{"compound": "In3AlN4", "space_group": "R3m", "system": "-1% biaxial strain in the (10-10) plane", "method": "DFT (PBEsol)", "atomic volume [Å³ per atom]": 14}
{"compound": "orthorhombic MnFe₄Co₃", "space_group": "Cmm2", "system": "+1.5% biaxial strain in the (001) plane", "method": "MEAM (force field)", "atomic volume [Å³ per atom]": 12}
{"compound": "BaSr2Nb3O9", "space_group": "P-3m1", "method": "DFT (PBEsol)", "atomic volume [Å³ per atom]": 13}
{"compound": "tetragonal lanthanum oxyfluoride", "method": "DFT (PBEsol)", "atomic volume [Å³ per atom]": 16, "experimental value": "volume 16.32 Å³/atom (diffraction)"}
{"compound": "cubic Li₃Ge", "space_group": "Fm3̄m", "method": "RPBE", "atomic volume [Å³ per atom]": 16}
{"compound": "tetragonal WIrAl₃", "space_group": "I4mm", "method": "DFT (r2SCAN)", "atomic volume [Å³ per atom]": 14}
{"compound": "tetragonal La₂MnAlO₆", "space_group": "P4/mmm", "system": "at 8 GPa", "method": "SevenNet-0 (machine-learned potential)", "atomic volume [Å³ per atom]": 11}
{"compound": "rhombohedral InB₃P₄", "space_group": "R3m", "system": "at 3 GPa", "method": "DFT (PBE)", "atomic volume [Å³ per atom]": 14}
{"compound": "Hg2Zn2SeSTe2", "space_group": "P3m1", "system": "+1.5% uniaxial strain along [0001]", "method": "CHGNet 0.3.0 (machine-learned potential)", "atomic volume [Å³ per atom]": 29}
{"compound": "ErV2CoH6", "space_group": "Amm2", "method": "DFT-LDA", "remark": "not the ground state", "atomic volume [Å³ per atom]": 7}
{"compound": "trigonal ZrNb₃Al₂C₂", "space_group": "P3m1", "system": "at 6 GPa", "method": "DFT (r2SCAN)", "atomic volume [Å³ per atom]": 15}
{"compound": "hexagonal AlB₅P₆", "space_group": "P6̄2m", "system": "at 2 GPa", "method": "PBE+D3(BJ)", "atomic volume [Å³ per atom]": 15}
{"compound": "HfZrN2", "space_group": "P-6m2", "system": "+0.8% uniaxial strain along [1-100]", "method": "DFT (PBEsol)", "atomic volume [Å³ per atom]": 12}
{"compound": "cubic Ag₃Pt", "space_group": "Pm3̄m", "method": "PW91", "atomic volume [Å³ per atom]": 17}
{"compound": "Ga2Al3Sb5", "space_group": "C2", "method": "DFT-LDA", "atomic volume [Å³ per atom]": 28}
{"compound": "Ti4AlN3", "space_group": "P63/mmc", "system": "-2.4% uniaxial strain along [11-20]", "method": "DFT (PBE)", "atomic volume [Å³ per atom]": 11, "experimental value": "unstrained Ti4AlN3 (P63/mmc): volume 11.33 Å³/atom (diffraction)"}
{"compound": "trigonal LaYO₃ (lanthanum yttrium oxide)", "space_group": "P3m1", "system": "-1.5% uniaxial strain along [1-100]", "method": "DFT (PBE)", "atomic volume [Å³ per atom]": 15}
{"compound": "tetragonal V₂FeAu", "space_group": "P4/mmm", "system": "at 12 GPa", "method": "PET-OMat-S (machine-learned potential)", "atomic volume [Å³ per atom]": 13}
{"compound": "trigonal In₃NPAs", "space_group": "P3m1", "method": "DFT (PBEsol)", "atomic volume [Å³ per atom]": 23}
{"compound": "HfMoN2", "space_group": "P-3m1", "method": "MACE-MPA-0 (machine-learned potential)", "atomic volume [Å³ per atom]": 11}
{"compound": "orthorhombic ordered MoS₁.₅Se₀.₅", "space_group": "Pmn2₁", "system": "+1.5% biaxial strain in the (010) plane", "method": "GFN1-xTB (tight binding)", "remark": "doubtful: it relaxed to a cell whose proportions differ from the given one's by over 8%", "atomic volume [Å³ per atom]": 19}
{"compound": "tetragonal ordered Cs₀.₅Li₀.₅AuCl₃", "space_group": "I4̄m2", "method": "SevenNet-0 (machine-learned potential)", "atomic volume [Å³ per atom]": 31}
{"compound": "rutile GeO2", "space_group": "P42/mnm", "system": "-2% uniaxial strain along [100]", "method": "DFT (PBEsol)", "atomic volume [Å³ per atom]": 9, "experimental value": "unstrained GeO2 (P42/mnm): volume 9.21 Å³/atom (diffraction)"}
{"compound": "rhombohedral ordered Ge₀.₂Si₀.₈", "space_group": "R3m", "system": "+3% uniaxial strain along [11-20]", "method": "GFN1-xTB (tight binding)", "atomic volume [Å³ per atom]": 23}
{"compound": "hexagonal NbCo", "space_group": "P6̄m2", "method": "DFT (PBEsol)", "atomic volume [Å³ per atom]": 14}
{"compound": "monoclinic ordered NiGe₀.₄Si₀.₆", "space_group": "C2/m", "method": "MACE-MPA-0 (machine-learned potential)", "atomic volume [Å³ per atom]": 13}
{"compound": "cubic MgAl", "space_group": "Fd3̄m", "method": "PET-OMat-S (machine-learned potential)", "atomic volume [Å³ per atom]": 19}
{"compound": "NbTeF2", "space_group": "P4/mmm", "system": "+2.4% biaxial strain in the (001) plane", "method": "DFT (r2SCAN)", "atomic volume [Å³ per atom]": 23}
{"compound": "LuPrSn6", "space_group": "P4/mmm", "method": "DFT (PBE)", "atomic volume [Å³ per atom]": 26}
{"compound": "monoclinic ordered Zr₀.₅Hf₀.₅GeSi", "space_group": "C2", "system": "-1.5% uniaxial strain along [001]", "method": "DFT (PBEsol)", "atomic volume [Å³ per atom]": 17}
{"compound": "RuAl", "space_group": "P213", "method": "DFT (PBE)", "atomic volume [Å³ per atom]": 14, "experimental value": "RuAl (Pm-3m): volume 13.39 Å³/atom (diffraction)"}
{"compound": "orthorhombic TaCrMo₂P₄", "space_group": "Pmm2", "method": "DFT (r2SCAN)", "atomic volume [Å³ per atom]": 14}